[RS-DDH] UCdO4 (R-3m), Ag substituting for Cd, 1 in 4: calculated occupied-unoccupied gap = 1.826 eV, net spin magnetic moment per cell = 1 μB, maximum site-projected spin moment = 0.442 μB
[DFT (PBEsol)] Ti₂MnRh₂CoAl₂ (P4̄m2) (remark: doubtful: the average over energy may be far from the value at the Fermi level itself, and can even change the other way): DOS within ~0.4 eV of E_F = 0.546 states/eV per atom
[r2SCAN meta-GGA] AgCuIn₂Bi₂ (F222), neutral bismuth-on-silver antisite (BiAg), 36-atom supercell: DOS within ~0.4 eV of E_F = 0.365 states/eV per atom
[HSE06+D3(BJ)] BiSb₁₁Te₁₂ (C2/m), long dopant–dopant distance (remark: doubtful: the k-points may have missed a band edge, or a crossing of bands): calculated occupied-unoccupied gap = 0.048 eV
[r2SCAN meta-GGA] AuInBi (P3m1), (112̄0) face, 9.4 Å thick film: WF = 4.23 eV
[r2SCAN+SOC] Pb₃CdSeTe₃ (Cm): calculated lowest direct bandgap = 0.498 eV
[r2SCAN meta-GGA] Sc₂RuZn₂ (I4/mmm), (110) face, 4.5 Å thick film: average nearest-neighbour interatomic distance = 2.632 Å, film thickness t from the outermost nuclear positions = 2.332 Å, minimum distance between any two atoms = 2.623 Å
[r2SCAN+rVV10] Sc₂TiRu₃Si₃ (Amm2), (010) face, 5.8 Å thick film: specific surface energy = 2.56 J/m²
[DFT (PBEsol)] Cu3NiTe2Se2 (Cmm2): V/N = 20.7 Å3/atom
[HSE06 hybrid DFT] MnPdS₂ (R3̄m), (101̄0) face, 4.5 Å thick film (remark: doubtful: it includes the strain energy of another functional's geometry): specific surface energy = 0.72 J/m²
[HSE06 hybrid DFT] ordered In₀.₂₅Ga₀.₇₅As₀.₅Sb₀.₅ (C2), neutral indium vacancy (VIn), 32-atom supercell: calculated largest energy gap near the Fermi level = 0.391 eV, calculated occupied-unoccupied gap = 0.000 eV
[HISS] Zr2Ni3Sn2 (R3m), (11-20) surface, 6.5 Å film: WF = 4.17 eV
[HSE06 hybrid DFT] NbV₄Pt₅ (P4/mmm), (110) face, 7.6 Å thick film (remark: doubtful: it includes the strain energy of another functional's geometry): specific surface energy = 2.84 J/m²
[r2SCAN meta-GGA] Ba₂Au₃InGa₄ (P4̄m2), neutral gallium-on-gold antisite (GaAu) (5-fold site), 30-atom supercell: mean outward relaxation of the nearest neighbours around the defect = -0.053 Å, largest displacement of a host atom = 0.152 Å
[r2SCAN+rVV10] Ga₆Se₅S (P3m1), neutral gallium vacancy (VGa) (site 6 of 6), 36-atom supercell, referenced to the pure elements (remark: doubtful: it includes the strain energy of another functional's geometry): formation energy = 3.05 eV
[r2SCAN meta-GGA] TaMo₇N₈ (Cm), neutral molybdenum vacancy (VMo) (site 4 of 5), 32-atom supercell: DOS within ~0.4 eV of E_F = 0.402 states/eV per atom
[rVV10] Mg₅Cu (P6̄2m): DOS within ~0.2 eV of E_F = 0.291 states/eV per atom
[r2SCAN meta-GGA] Ba₂WO₅ (Pnma), magnesium on the tungsten site (MgW), 1 of 4 replaced: lattice parameter a = 7.406 Å, b = 5.722 Å, lattice parameter c = 11.73 Å, average of the 6 shortest interatomic distances from the doping site = 2.042 Å, change in cell volume per atom = 1.167 %
[HSE06 hybrid DFT] La₂CuSbS₅ (Ima2), germanium on the antimony site (GeSb), 1 of 4 replaced (remark: doubtful: a missing or small moment may come from starting with too little spin, or none): calculated largest energy gap near the Fermi level = 2.284 eV, calculated occupied-unoccupied gap = 0.000 eV; vs observed: undoped La2CuSbS5 (Ima2): band gap 2.06 eV
[r2SCAN meta-GGA] YBiO3 (C2/c), Zr substituting for Bi, 1 in 8: substitutional energy = -4.41 eV
[DFT (PBEsol)] LiGaMn₂O₆ (R3), neutral oxygen vacancy (VO) (site 1 of 2), 40-atom supercell: net spin magnetic moment per cell = 24 μB, maximum site-projected spin moment = 2.869 μB
[MS-PBEl] SrY₂Al₉ (R3̄m), neutral yttrium interstitial (Yᵢ), 48-atom supercell: DOS within ~0.4 eV of E_F = 0.450 states/eV per atom
[HSE06 hybrid DFT] TaMoO₄ (Cmmm), (100) face, 10.4 Å thick film: calculated bandgap = 0.00 eV
[mBJ] ordered inverse spinel Zn₂TiO₄, molybdenum on the titanium site (MoTi), 1 of 4 replaced: net spin magnetic moment per cell = 2 μB, maximum site-projected spin moment = 1.700 μB